DFT results

trigonal ordered Sn₀.₁₂₅Si₀.₈₇₅C (space group P3m1) by RPBE (remark: doubtful: it includes the strain energy of another functional's geometry) -> formation energy 0.00 eV per atom
orthorhombic scandium tantalate (space group Cmmm) by PBE -> lowest optical phonon at the zone centre (negative if imaginary) -42.93 cm⁻¹, mean electronic relative permittivity 5.281, long-wavelength refractive index (mean over directions) 2.298
SrHF (space group F-43m), -1.5% biaxial strain in the (001) plane by PBEsol -> static dielectric constant 7.8
Ge3Si3N8 (space group R3) by PBE -> bulk modulus 218 GPa
orthorhombic Cu₂Pt (space group Immm) by PBEsol -> density 14.02 g/cm³, mean distance to the nearest neighbour 2.590 Å, lattice constant a 2.692 Å, lattice constant b 3.602 Å, lattice constant c 7.871 Å, mean distance from the Cu site to its 12 nearest neighbours 2.620 Å
hexagonal gallium phosphide (space group P6₃/mmc) by r²SCAN+rVV10 -> volume 24.7 Å³ per atom [experiment: GaP (F-43m): volume 20.24 Å³/atom (diffraction)]
KCoO2 (space group I-42d) by LDA -> largest spin moment on one atom 2.320 μB
CoNiSi4 (space group R-3m) by PET-OMat-S (machine-learned potential) -> volume 13.0 Å³ per atom
tetragonal SnC₃ (space group P-4m2) by rev-vdW-DF2 -> volume 10.5 Å³ per atom
tetragonal gadolinium oxybromide (space group P4/nmm), (001) biaxial strain, ε = -2% by PBE+D3(BJ) -> lattice constant a 3.814 Å, lattice constant c 8.251 Å, density 7.003 g/cm³, mean distance to the nearest neighbour 2.551 Å, shortest distance from Br to its first shell of neighbours 3.147 Å, longest distance from Br to its first shell of neighbours 4.232 Å [experiment: unstrained GdOBr (P4/nmm): a = 3.895, c = 8.116 Å]
hexagonal CrTaS₄ (space group P-6m2), (0001) biaxial strain, ε = +4.5% by rev-vdW-DF2 -> density of states within about 0.2 eV of the Fermi level 0.638 states/eV per atom, energy relative to the unstrained cell 50.29 meV/atom, mean in-plane stress, positive in tension 9.342 GPa
β-quartz silica, ε_[1-100] = -0.75%, uniaxial by r2SCAN -> volume 13.6 Å³ per atom [experiment: unstrained SiO2 (P6222): volume 13.23 Å³/atom (diffraction)]
monoclinic ZnReS₄ (space group P2/m), at a pressure of 6 GPa by PBEsol -> density of states within about 0.2 eV of the Fermi level 0.446 states/eV per atom
Al3As2Sb (space group I-4m2), -1% biaxial strain in the (001) plane by B3LYP -> calculated smallest direct gap 2.470 eV
La2Pd2Bi (space group P4/mbm) by PBE (remark: doubtful: it includes the strain energy of another functional's geometry) -> formation energy -0.88 eV per atom
orthorhombic palladium monosilicide by PBEsol -> density 7.678 g/cm³, mean distance to the nearest neighbour 2.431 Å, lattice constant a 5.546 Å, lattice constant b 3.446 Å, lattice constant c 6.089 Å, mean distance from the Pd site to its 10 nearest neighbours 2.651 Å [experiment: density 7.69 g/cm³, a = 5.599, b = 3.381, c = 6.133 Å (diffraction, on the paper's own axes)]
monoclinic MgCu₅O₆ (space group Cm) by MACE-MPA-0 (machine-learned potential) -> shear modulus (Hill average) 16.76 GPa, Young's modulus (Hill average) 48.14 GPa, Poisson's ratio (Hill average) 0.436, longitudinal speed of sound in a polycrystal 5.351 km/s, transverse speed of sound in a polycrystal 1.800 km/s, elastic Debye temperature 268.4 K
ZB gallium arsenide by PBEsol -> shear modulus (Hill average) 43.23 GPa, Young's modulus (Hill average) 107.4 GPa, elastic constant C11 109.7 GPa, elastic constant C12 49.55 GPa, elastic constant C44 55.15 GPa [experiment: shear modulus 46.6 GPa, Young's modulus 124 GPa, C11 118.8 GPa (single crystal, 298 K, adiabatic), C12 53.72 GPa (single crystal, 300 K), C44 59.4 GPa (zinc blende)]
Sc₂Ge₂Se₅, atomically thin sheet by PBE -> mean electron effective mass 0.18 electron masses
CdI2-type magnesium chloride by LDA -> calculated band gap 5.15 eV [experiment: MgCl2 (R-3m): band gap 9.2 eV]
trigonal Ti₃V₃C₄Si₂ (space group P3m1) by AM05 -> density of states within about 0.4 eV of the Fermi level 0.449 states/eV per atom
CuPt-ordered Ga2PAs (space group R3m) by MACE-MPA-0 (machine-learned potential) (remark: without LO-TO splitting) -> highest zone-center phonon frequency 335 cm⁻¹
rock-salt zirconium carbide by optB86b-vdW -> volume 12.9 Å³ per atom [experiment: volume 12.98 Å³/atom (298 K, diffraction)]
In₂Ga₄Se₃S₃, atomically thin sheet by HSE06@PBE (remark: doubtful) -> ionization potential 6.48 eV